Compound, Symmetry, System, Theory, Result, experiment
Fe3Ge, Pm-3m, "Si substituting for Ge, 12.5% Si", PBEsol, lattice constant a 3.590 Å; mean distance from the doped site to its 12 nearest neighbours 2.518 Å; change in volume per atom -0.598 %, -
TiPt4Pd3Si8, No. 6, -, r2SCAN, lattice constant a 5.579 Å; lattice constant b 3.514 Å; lattice constant c 12.32 Å, -
1T-HfS2, P-3m1, "Re substituting for Hf, 1 in 9", r2SCAN+rVV10, lattice constant a 3.601 Å; lattice constant c 5.883 Å; mean distance from the doped site to its 6 nearest neighbours 2.454 Å; change in volume per atom -1.589 %, -
Y3Sc2In2N7, No. 44, "substitutional cadmium on the indium site (site 2 of 2), 1 in 4", r2SCAN, lattice constant a 3.354 Å; lattice constant b 4.760 Å; lattice constant c 23.19 Å; mean distance from the doped site to its 6 nearest neighbours 2.397 Å; change in volume per atom 0.455 %, -
CaZn2Al2, No. 139, -, r2SCAN, lattice constant a 4.115 Å; lattice constant c 11.22 Å; density 3.931 g/cm³; mean distance to the nearest neighbour 2.651 Å; mean distance from Al to its 8 nearest neighbours 2.751 Å, "a = 4.127, c = 11.671 Å"
MgCd2Zn3Se6, No. 8, "substitutional gold on the cadmium site (site 2 of 2), 1 in 6", r2SCAN, lattice constant a 15.43 Å; lattice constant b 4.084 Å; lattice constant c 9.892 Å; mean distance from the doped site to its 4 nearest neighbours 2.592 Å; change in volume per atom -0.731 %, -
Mg3Nb6O11, No. 164, "substitutional cobalt on the niobium site, 1 in 12", r2SCAN, lattice constant a 6.023 Å; lattice constant c 7.432 Å; mean distance from the doped site to its 5 nearest neighbours 2.186 Å; change in volume per atom -1.039 %, -
In2Te, P-3m1, -, r2SCAN, lattice constant a 4.447 Å; lattice constant c 5.482 Å, -
Sr2Au4Ge3Sb, No. 21, "substitutional calcium on the strontium site, 1 in 6", r2SCAN, lattice constant a 6.377 Å; lattice constant b 6.378 Å; lattice constant c 11.04 Å; mean distance from the doped site to its 17 nearest neighbours 3.502 Å; change in volume per atom -0.656 %, -
ZrNiSi, No. 129, "substitutional copper on the nickel site, 1 in 8", r2SCAN, lattice constant a 3.777 Å; lattice constant c 6.377 Å; mean distance from the doped site to its 12 nearest neighbours 2.641 Å; change in volume per atom 0.522 %, -
CaCu2O3, No. 59, "substitutional nickel on the copper site, 1 in 16", r2SCAN, lattice constant a 4.057 Å; lattice constant b 10.16 Å; lattice constant c 3.555 Å; mean distance from the doped site to its 4 nearest neighbours 1.881 Å; change in volume per atom 0.041 %, -
chalcopyrite copper gallium disulfide, -, "substitutional boron on the copper site, 1 in 8", r2SCAN, lattice constant a 5.369 Å; lattice constant c 10.21 Å; mean distance from the doped site to its 4 nearest neighbours 1.946 Å; change in volume per atom -1.015 %, -
magnesium orthogermanate, No. 227, "substitutional tellurium on the magnesium site, 1 in 16", HSE06, lattice constant a 8.352 Å; mean distance from the doped site to its 6 nearest neighbours 2.295 Å; change in volume per atom 3.801 %, -
AgAuCuSn, -, "slab cut parallel to the (010) plane, about 9 Å thick (on the ordered crystal's own axes)", PBEsol, lattice constant a 5.679 Å; lattice constant b 5.861 Å; mean distance to the nearest neighbour 2.727 Å; height between the outermost atoms 7.015 Å, -
Ta2WMo5N8, No. 156, "substitutional vanadium on the molybdenum site (site 4 of 5), 6.67% V", r2SCAN, lattice constant a 2.852 Å; lattice constant c 22.98 Å; mean distance from the doped site to its 6 nearest neighbours 2.101 Å; change in volume per atom -0.594 %, -
Ti2GeO6, C2/c, -, PBEsol, lattice constant a 11.53 Å; lattice constant b 12.28 Å; lattice constant c 5.898 Å, -
CsCl-type cobalt aluminide, -, "substitutional manganese on the aluminum site, 3.12% Mn", PBEsol, lattice constant a 2.823 Å; mean distance from the doped site to its 8 nearest neighbours 2.445 Å; change in volume per atom 0.006 %, -
Ta4GeSi, -, "(101) film, about 8 Å thick", PBEsol, lattice constant a 6.157 Å; lattice constant b 8.005 Å; mean distance to the nearest neighbour 2.574 Å; height between the outermost atoms 6.605 Å, -
HfSnS2Se2, No. 12, "substitutional phosphorus on the sulfur site (next to 3 Sn), 1 in 8", r2SCAN+D3(BJ), lattice constant a 25.24 Å; lattice constant b 3.712 Å; lattice constant c 6.411 Å; mean distance from the doped site to its 3 nearest neighbours 2.618 Å; change in volume per atom -0.004 %, -
Sn2PtS2Se4, No. 156, "substitutional phosphorus on the sulfur site (next to 3 Pt), 1 in 8", r2SCAN+rVV10, lattice constant a 3.743 Å; lattice constant c 17.30 Å; mean distance from the doped site to its 3 nearest neighbours 2.397 Å; change in volume per atom -0.912 %, -
Sc5Si3, No. 193, "substitutional indium on the silicon site, 1 in 12", r2SCAN, lattice constant a 7.932 Å; lattice constant c 5.866 Å; mean distance from the doped site to its 11 nearest neighbours 3.035 Å; change in volume per atom 1.755 %, -
Rb2N3I, No. 127, -, HSE06, lattice constant a 6.341 Å; lattice constant c 8.176 Å, -
dihafnium sulfide, No. 194, "substitutional copper on the hafnium site, 1 in 16", r2SCAN, lattice constant a 3.365 Å; lattice constant c 11.77 Å; mean distance from the doped site to its 3 nearest neighbours 2.735 Å; change in volume per atom -0.711 %, -
Bi2SSe2, No. 12, "substitutional lead on the bismuth site, 1 in 14", r2SCAN, lattice constant a 7.166 Å; lattice constant b 12.48 Å; lattice constant c 4.088 Å; mean distance from the doped site to its 6 nearest neighbours 2.956 Å; change in volume per atom -0.562 %, -